First-principles data

compound, symmetry, case, theory, remark, result, experiment
Ga5AlN6, P3m1, +1% uniaxial strain along [11-20], GLLB-SC, -, computed smallest direct gap 3.496 eV, -
Ti2GeO6, C222, -, MACE-MPA-0 (machine-learned potential), -, volume 19.2 Å³ per atom, -
rhombohedral molybdenum disulfide, -, at 1 GPa, GW (G0W0 from PBEsol), -, computed smallest direct gap 2.297 eV, -
AsSbSTe2, -, sheet, DFT-PBEsol, doubtful, electron affinity 3.93 eV, -
ordered Si0.5Ge0.5C, P-6m2, -, GLLB-SC, -, computed band gap 3.26 eV, -
Cd2HgZnSe4, Cm, -1% biaxial strain in the (001) plane, DFT-PBE, -, volume 28.0 Å³ per atom, -
gold (Au), -, at 2.5 GPa, EAM (force field), -, volume 17.6 Å³ per atom, Au (Fm-3m) at ambient pressure: volume 16.96 Å³/atom (diffraction)
Cs2AgBiF6, Fm-3m, -, AM05, -, volume 20.8 Å³ per atom, -
21R-silicon carbide, R3m, -, DFT (LDA), -, lattice constant a 3.067 Å; lattice constant c 52.66 Å; density 3.259 g/cm³; mean distance to the nearest neighbour 1.878 Å; shortest distance from Si to its first shell of neighbours 1.877 Å; longest distance from Si to its first shell of neighbours 1.886 Å, "a = 3.08, c = 52.89 Å (21R); SiC (hexagonal, P63mc): density 3.21 g/cm³ (293 K)"
AsAl2BN4, Pm, +0.75% biaxial strain in the (001) plane, PET-OMat-S (machine-learned potential), -, "energy relative to the unstrained cell 1.315 meV/atom; mean in-plane stress, positive in tension 2.838 GPa", -
SrAl2TiO6, P4/mmm, -, DFT-PBEsol, -, volume 9.8 Å³ per atom, -
hexagonal boron nitride, -, -1% uniaxial strain along [11-20], HSE06@PBE, -, computed band gap 4.84 eV, "unstrained BN (hexagonal, P63/mmc): band gap 6.0 eV (direct)"
C15 TaCo2, Fd-3m, +2.4% uniaxial strain along [001], DFT-PBE, -, magnetic moment 0.24 μB per atom, -
FeNi2TeO6, R3, -, DFT (r2SCAN), not the ground state; doubtful: it includes the strain energy of another functional's geometry, formation energy -1.22 eV per atom, -
CdHgZn2S4, Cm, -2% biaxial strain in the (100) plane, HSE06@PBE, -, computed band gap 1.84 eV, -
PdRuSi2, Pmc21, -, DFT-PBE, doubtful, density of states within about 0.2 eV of the Fermi level 0.156 states/eV per atom, -
bismuth sulfide (Bi2S3), -, "free-standing 2D crystal, on the lattice of Bi2Se3", DFT-PBE, -, ionization energy 6.53 eV, -
Co7PtPd6, P4/mmm, -, MACE-MPA-0 (machine-learned potential), -, shear modulus (Hill average) 91.23 GPa; Young's modulus (Hill average) 235.0 GPa; elastic constant C11 325.8 GPa; elastic constant C12 72.03 GPa; elastic constant C13 148.8 GPa; elastic constant C33 272.5 GPa, -
ordered In0.5Ga0.5Se, R3m, +4.5% uniaxial strain along [1-100], rev-vdW-DF2, without LO-TO splitting, highest zone-center phonon 249 cm⁻¹, -
BC2As, Pmm2, -, DFT-PBEsol, -, bulk modulus 230 GPa, -
PbSnCSe, P3m1, -, DFT (LDA), without LO-TO splitting, highest zone-center phonon 643 cm⁻¹, -
ordered Cd0.75Hg0.25Te, Pm, -, DFT-PBEsol, -, formation energy -0.32 eV per atom, -
ordered W0.5Mo0.5, Cmmm, +1.6% biaxial strain in the (100) plane, EAM (force field), -, lowest optical phonon at the zone centre (negative if imaginary) 145.3 cm⁻¹, -
cubic BaCl2, Fm-3m, +1.5% uniaxial strain along [001], WC, doubtful, electron effective mass 0.94 electron masses, -
ordered W0.75Mo0.25O3, I4mm, "-3% biaxial strain in the (001) plane, other dimensions held", DFT-PBEsol, doubtful, hole mass (harmonic mean over directions) 1.529 m_e, -
NaBaZrBiO6, F-43m, -2.4% biaxial strain in the (001) plane, DFT-PBE, -, density 6.495 g/cm³; mean distance to the nearest neighbour 2.225 Å; shortest distance from Ba to its first shell of neighbours 2.895 Å; longest distance from Ba to its first shell of neighbours 2.949 Å; strain normal to the (001) plane 1.204 %, -
Si4CGe3, Pm, "+3.6% uniaxial strain along [001], other dimensions held", GFN1-xTB (tight binding), -, "energy relative to the unstrained cell 13.73 meV/atom; uniaxial stress, positive in tension 5.811 GPa", -
InAuSb2, P3m1, on the lattice of InGaSb2, PET-OMat-S (machine-learned potential), -, elastic constant C44 2.23 GPa, -
WPF, P-6m2, at 1 GPa, DFT (LDA), -, volume 13.9 Å³ per atom, -
Nowotny–Juza lithium zinc phosphide, -, -, DFT-PBE, -, static dielectric constant 16.1, static permittivity 9.6 (zincblende)
Co2Ag3Cu11, P3m1, -2.4% uniaxial strain along [0001], DFT (LDA), -, magnetic moment 0.18 μB per atom, -
rock-salt scandium nitride, -, -2% biaxial strain in the (001) plane, DFT-PBEsol, -, "density of states within about 0.2 eV of the Fermi level 0.033 states/eV per atom; energy relative to the unstrained cell 14.93 meV/atom; mean in-plane stress, positive in tension -10.99 GPa", -